DFT results

Task: estimate the r²SCAN result for Zn2CdMgTe4 (#121).
Answer: shear elastic modulus 18 GPa and Young's modulus (Y) 48 GPa

Task: estimate the r2SCAN+rVV10 result for Ag3K2RbSb2 (#166).
Answer: magnetic moment 0.00 μB per atom

Q: What does r²SCAN give for Cu3Gd3Sb4 (#220)?
A: The V/N is 22.3 Å³ per atom.

Q: What does r²SCAN give for GaPtTi6 (#200)?
A: The V/N is 16.0 Å³ per atom.

Q: What does r2SCAN+DMFT at 600 K with a fixed double counting give for MnCo3Ge2 (P-3m1) (double counting: fixed, bands: r2scan, kelvin: 600)?
A: The DMFT magnetic-ion character of the band-edge states (lesser of the two edge values, 0 if there is no gap or a broad band defines it) is 0.00 %.

Q: What does r²SCAN give for double perovskite WNiSr2O6 (#87)?
A: The shear elastic modulus is 60 GPa and the Young's modulus (Y) is 159 GPa.

Task: estimate the HSE06, with r2SCAN's spin-orbit correction and a shift set by hand result for In2Ba3O6 (#139) (light: lamp, lifetime: 1, gap: HSE06, bands: semilocal, shift: 0.14) (remark: with an input set by hand).
Answer: calculated absorber band gap in the cell 2.24 eV
In experiments on In2Ba3O6 (I4/mmm), the band gap is 2.8 eV (tetragonal, powder).

Q: What does r2SCAN+rVV10 give for LaAg2Bi2 (P4/nmm)?
A: The V/N is 27.2 Å³ per atom.